First-principles data

formula & space group & case & method & remark & result & expt. \\
\hline
WC-type NbN & - & -2% uniaxial strain along [11-20] & r2SCAN & - & density of states within about 0.2 eV of the Fermi energy 0.080 states/eV per atom; strain energy 7.368 meV/atom; uniaxial stress (tension positive) -11.27 GPa & - \\
C54 TiSi2 & Fddd & +2.4% uniaxial strain along [100] & optB86b-vdW & - & density of states within about 0.2 eV of the Fermi energy 0.368 states/eV per atom & - \\
AlB2-type CrB2 & P6/mmm & +2.25% biaxial strain in the (11-20) plane & HSE06 & - & density of states within about 0.2 eV of the Fermi energy 0.177 states/eV per atom; spin polarisation near the Fermi level 3.14 %; max. atomic spin moment ms 2.534 μ_B; strain energy 14.13 meV/atom; average in-plane stress (σxx + σyy)/2 (tensile > 0) 12.23 GPa & CrB2 (P6/mmm): ordered moment = 0.5 μB (for Cr, in a cycloidal order, by neutron scattering, on a very thin sample) \\
VPd2Al & Fm-3m & - & r2SCAN & not the ground state & density of states within about 0.2 eV of the Fermi energy 0.721 states/eV per atom; average Fermi velocity 4.022 10⁵ m/s; spin polarisation near the Fermi level 34.23 %; max. atomic spin moment ms 2.063 μ_B & - \\
TiSnTaSe6 & P3m1 & +1% biaxial strain in the (10-10) plane & BEEF-vdW & - & density of states within about 0.2 eV of the Fermi energy 0.388 states/eV per atom; strain energy 0.751 meV/atom; average in-plane stress (σxx + σyy)/2 (tensile > 0) 0.530 GPa & - \\
Mg2Ni4AsP3 & Amm2 & +5.4% shear strain between [100] and [001] & PBEsol & - & density of states within about 0.2 eV of the Fermi energy 0.426 states/eV per atom; strain energy 3.854 meV/atom; shearing stress 1.708 GPa & - \\
LaPdGe2Si & I4mm & +2% biaxial strain in the (100) plane, other dimensions held & HISS & - & density of states within about 0.2 eV of the Fermi energy 0.205 states/eV per atom; average in-plane stress (σxx + σyy)/2 (tensile > 0) 4.431 GPa & - \\
DyAu3Ga2 & P6/mmm & - & PBEsol+SOC & doubtful & density of states within about 0.2 eV of the Fermi energy 1.312 states/eV per atom & - \\